Formula; Symmetry; System; Theory; Remark; Result; experiment
SnO2; P2_1; -; HISS; doubtful; calculated smallest direct gap 5.165 eV; SnO2 (P42/mnm): band gap 3.6 eV (300 K, optical)
BeScAlSe4; I-4; on the lattice of BeGaAlSe4; mBJ; -; calculated smallest direct gap 2.826 eV; -
half-Heusler HfPdSn; F-43m; -; hybrid DFT (HSE06); -; calculated smallest direct gap 1.778 eV; -
MgCd2HgS4; P3m1; -; HISS+SOC; -; "calculated smallest direct gap 2.186 eV; hole mass (harmonic mean over directions) 0.437 m_e"; -
ordered Ba0.5Ca0.5AgTeF; P4mm; at 2 GPa; rVV10; -; calculated smallest direct gap 1.311 eV; -
Sn2CdS2Se; P3m1; on the lattice of Pb2CdS2Se; DFT (PBEsol); doubtful: the gap is so narrow that the bands may be crossed or inverted; calculated smallest direct gap 0.232 eV; -
AgTeO; P1; -1% biaxial strain in the (001) plane; DFT (r2SCAN); -; calculated smallest direct gap 1.667 eV; -
ordered TlGaSe1.5Te0.5; R3m; +1.6% biaxial strain in the (0001) plane; PBE0+SOC; -; calculated smallest direct gap 0.820 eV; -